Ti2CN in Pmm2, no. 25 / DFT-PBEsol / volume 9.6 Å³/atom
InGa3Sb3As in Cm / PET-OMat-S (machine-learned potential) / bulk modulus 44 GPa
L12 PdNi3 in Pm-3m / DFT-PBEsol / volume 11.5 Å³/atom
WMoS2Se2 in Cm, no. 8, +1% biaxial strain in (100), no Poisson relaxation / PBE+rVV10L / computed smallest direct gap 0.972 eV; vs experimental value: WMoS2Se2 (alloy, P63/mmc): optical gap = 1.74 eV (nanostructure, UV-Vis absorbance)
In4Ga4SSe7 in Pm, +1.2% uniaxial strain along [010] / CHGNet 0.3.0+D3(BJ) (machine-learned potential) / volume 25.8 Å³/atom
HfCrSb2 in P-3m1, no. 164, cell parameters taken from TiCrSb2 / PW91 / computed band gap 0.00 eV
Zr2Si3C5 in P3m1 / SCAN (remark: doubtful) / mean electron effective mass 1.77 m_e
nickel(II) iodide in R-3m, no. 166, under an applied pressure of 3 GPa / DFT (LDA) / net magnetic moment 0.47 μB/atom
KLaTi2O6 in Amm2, no. 38 / DFT (LDA) (remark: doubtful) / transverse speed of sound in a polycrystal 4.671 km/s / elastic Debye temperature 685.3 K
TaReS2Te2 in P-6m2 / PBE+D3(BJ) / density of states within about 0.2 eV of the Fermi level 1.037 states/eV per atom
Ge3Si3N8 in P-6, -1.5% biaxial strain in the (0001) plane / DFT-PBEsol / mean electron effective mass 0.38 m_e
AgCu2AuSn2 in I4mm, no. 107, under an applied pressure of 4.5 GPa / DFT-PBE / volume 18.2 Å³/atom
InAlP2 in P3m1, no. 156 / DFT (LDA) / elastic constant C13 41.74 GPa / elastic constant C33 162.0 GPa / elastic constant C44 31.96 GPa / Poisson's ratio (Hill average) 0.286 / Vickers hardness (empirical estimate) 5.942 GPa / longitudinal speed of sound in a polycrystal 5.888 km/s
PdNi6AgIn4 in Pmm2, no. 25 / DFT-PBEsol / density of states within about 0.4 eV of the Fermi level 0.752 states/eV per atom
BaCdAs2O7 in P-1, no. 2 / CHGNet 0.3.0 (machine-learned potential) / volume 15.6 Å³/atom
Cs2Pb2Br5I in Cmmm, no. 65, +1.6% biaxial strain in (010), no Poisson relaxation / PET-OMat-S (machine-learned potential) / energy relative to the unstrained cell 3.114 meV/atom / mean in-plane stress, positive in tension 0.662 GPa
HgCd4S3Se2 in Cm, no. 8, cell parameters taken from HgZn4S3Se2 / hybrid DFT (HSE06) / computed band gap 1.42 eV
Ni2TeO6 in P42/mnm, no. 136 / DFT-PBE / computed band gap 0.00 eV
rock salt tin(II) sulfide in Fm-3m, no. 225 / DFT-PBEsol / bulk modulus 61 GPa; vs experimental value: SnS (gamma): bulk modulus = 86 GPa
IrCu3 in Cmmm, no. 65, under an applied pressure of 8 GPa / DFT (LDA) / volume 11.7 Å³/atom
BaTiO2S in Pmm2, -0.8% biaxial strain in the (010) plane / DFT-PBE / computed smallest direct gap 1.460 eV
aluminum antimonide in F-43m, no. 216 / DFT (r2SCAN) / volume 29.6 Å³/atom; vs experimental value: volume = 28.86 Å³/atom (diffraction)
Pt4SSeTe6 in Pm, no. 6 / rev-vdW-DF2 / volume 24.0 Å³/atom
face-centered cubic aluminum / DFT (r2SCAN) / elastic constant C44 49.25 GPa / Poisson's ratio (Hill average) 0.292 / longitudinal speed of sound in a polycrystal 7.366 km/s / transverse speed of sound in a polycrystal 3.990 km/s / elastic Debye temperature 526.7 K; vs experimental value: C44 = 28.5 GPa (fcc), Poisson's ratio = 0.34 (bulk), longitudinal speed of sound = 6300 m/s, or 6.3 km/s (typical value), transverse speed of sound = 3000 m/s (approximate, rounded value), Debye temperature = 395 K (from electrical resistivity)